{"formula": "YScInN3", "sg": "Imm2", "xc": "r2SCAN+rVV10", "formation energy from the elements [eV atom⁻¹]": -1.43}
{"formula": "Al2Ni", "sg": "P-3m1", "case": "biaxial ε∥ = +1.5%, (0001) plane", "xc": "SevenNet-0 (machine-learned potential)", "remark": "without LO-TO splitting", "highest-frequency Γ mode without LO–TO splitting [cm^-1]": 405}
{"formula": "Ni3PtSiGe3", "sg": "Pm", "xc": "GGA-PBEsol", "lattice parameter a [angstrom]": 5.360, "lattice constant b [angstrom]": 3.475, "unit-cell parameter c [angstrom]": 5.840, "calculated density [g/cc]": 9.420, "mean distance to the closest neighbouring atom [angstrom]": 2.353, "β (conventional cell) [°]": 90.07}
{"formula": "ZrGa", "sg": "P-6m2", "xc": "GGA-PBE", "minimum optical phonon frequency ω_min at the Γ point (imaginary modes negative) [cm^-1]": 97.13}
{"formula": "Sn2CGe", "sg": "P3m1", "xc": "rev-vdW-DF2", "atomic volume [A^3/atom]": 21.7}
{"formula": "Ag4FCl3", "sg": "P4/mmm", "case": "biaxial ε∥ = +0.5%, (110) plane", "xc": "GFN1-xTB (tight binding)", "atomic volume [A^3/atom]": 20.3}
{"formula": "Sn3GeTe8", "sg": "P2/m", "xc": "rev-vdW-DF2", "atomic volume [A^3/atom]": 30.4}
{"formula": "orthorhombic GeSe", "case": "biaxial ε∥ = -3%, (100) plane", "measured": "unstrained GeSe (Pnma): volume = 22.91 Å³/atom (diffraction)", "xc": "LDA", "atomic volume [A^3/atom]": 20.7}
{"formula": "TiHfO4", "sg": "Cmmm", "xc": "GGA-PBEsol", "atomic volume [A^3/atom]": 11.3}
{"formula": "Hf3Sr2BaO9", "sg": "P4/mmm", "xc": "GGA-PBE", "formation energy from the elements [eV atom⁻¹]": -3.43}
{"formula": "TaAlCa2O6", "sg": "P4/mmm", "xc": "PBE0", "calculated Eg [eV]": 3.68}
{"formula": "Cu3PS4", "sg": "Pmc21", "xc": "GGA-PBEsol", "calculated density [g/cc]": 4.154, "mean distance to the closest neighbouring atom [angstrom]": 2.154, "lattice parameter a [angstrom]": 7.196, "lattice constant b [angstrom]": 6.154, "unit-cell parameter c [angstrom]": 6.316}
{"formula": "ZrTi2SrO6", "sg": "P4/mmm", "xc": "HSE06", "calculated Eg [eV]": 0.00}
{"formula": "Li6CdCl8", "sg": "Fm-3m", "xc": "PET-MAD-S 1.6 (machine-learned potential)", "formation energy from the elements [eV atom⁻¹]": -1.94}
{"formula": "InBNP", "sg": "P3m1", "xc": "PET-OMAD-S+D3(BJ) (machine-learned potential)", "minimum optical phonon frequency ω_min at the Γ point (imaginary modes negative) [cm^-1]": -29.45}
{"formula": "MoTaSe3Te", "sg": "P3m1", "case": "-1.5% strain along the [1-100] axis, no transverse cell relaxation", "xc": "r2SCAN+rVV10", "DOS near EF (about ±0.2 eV) [states/eV per atom]": 0.564}
{"formula": "TiMo2SiC4", "sg": "P3m1", "case": "P3m1 order with 30% unlike pairs", "xc": "SevenNet-l3i5 (machine-learned potential)", "θD^el [K]": 338.7}
{"formula": "SnGe5Si10", "sg": "P1", "xc": "GGA-PBE", "calculated Eg [eV]": 0.47}
{"formula": "Zn2BeCdSe2Te2", "sg": "Cmm2", "xc": "HSE06@PBE", "calculated minimum direct energy gap [eV]": 1.991}
{"formula": "antifluorite Rb2S", "sg": "Fm-3m", "xc": "r²SCAN", "minimum optical phonon frequency ω_min at the Γ point (imaginary modes negative) [cm^-1]": 81.78}
{"formula": "TaNbMo2Co12", "sg": "P-6m2", "xc": "GGA-PBE", "DOS near EF (about ±0.4 eV) [states/eV per atom]": 0.938, "spin polarization near the Fermi level [%]": -9.75, "maximum local spin moment [μ_B]": 0.430}
{"formula": "Ge3Si", "sg": "P3m1", "case": "biaxial ε∥ = +1.5%, (0001) plane", "xc": "r²SCAN", "minimum optical phonon frequency ω_min at the Γ point (imaginary modes negative) [cm^-1]": 57.04}
{"formula": "Pb3CdO4", "sg": "P4mm", "xc": "MACE-MPA-0+D3(BJ) (machine-learned potential)", "remark": "without LO-TO splitting", "highest-frequency Γ mode without LO–TO splitting [cm^-1]": 493}
{"formula": "NiPt4Mo2Si5", "sg": "Pm", "case": "+2% strain along the [001] axis, no transverse cell relaxation", "xc": "r²SCAN", "mean distance to the closest neighbouring atom [angstrom]": 2.431, "d_min(Mo–first shell) [angstrom]": 2.484, "longest center-to-vertex distance in the Mo coordination polyhedron [angstrom]": 3.090}
{"formula": "Sc2YN3", "sg": "C2/m", "case": "+1.5% (001) biaxial strain, out-of-plane dimension fixed", "xc": "r²SCAN", "remark": "without LO-TO splitting", "highest-frequency Γ mode without LO–TO splitting [cm^-1]": 604}
{"formula": "SnTa3S6", "sg": "P63/mcm", "case": "biaxial ε∥ = +2%, (11-20) plane", "xc": "SevenNet-0 (machine-learned potential)", "E_strained − E_unstrained [meV/atom]": 6.094, "mean in-plane normal stress in the tension-positive convention [GPa]": 2.188}
{"formula": "CuCo", "sg": "P63/mmc", "xc": "GGA-PBEsol", "remark": "without LO-TO splitting", "highest-frequency Γ mode without LO–TO splitting [cm^-1]": 282}
{"formula": "TiSi2C3", "sg": "P3m1", "case": "uniaxial strain ε = +2% along [0001]", "xc": "GGA-PBE", "calculated Eg [eV]": 0.76}
{"formula": "Au3PS3", "sg": "R3c", "xc": "PET-OMat-S (machine-learned potential)", "remark": "without LO-TO splitting", "highest-frequency Γ mode without LO–TO splitting [cm^-1]": 417}
{"formula": "LuYCl6", "case": "2D form", "xc": "r²SCAN", "ionization potential [eV]": 8.71}
{"formula": "zinc-blende GaSb", "sg": "F-43m", "measured": "shear modulus = 34.2 GPa (isotropic average of measured elastic constants), Young's modulus = 76 GPa (sphalerite), C11 = 88.3 GPa (300 K), C12 = 40.4 GPa (cubic, 298 K), C44 = 43.16 GPa (298 K, ultrasonic wave velocities), Poisson's ratio = 0.3 (sphalerite)", "xc": "GGA-PBE", "G_Hill [GPa]": 28.45, "E_Hill [GPa]": 70.44, "single-crystal elastic constant C11 [GPa]": 71.89, "single-crystal elastic constant C12 [GPa]": 31.29, "single-crystal elastic constant C44 [GPa]": 35.66, "ν_VRH": 0.238}
{"formula": "GaInY6N8", "sg": "C2/m", "case": "uniaxial strain ε = -1.6% along [010]", "xc": "MACE-MPA-0 (machine-learned potential)", "atomic volume [A^3/atom]": 13.8}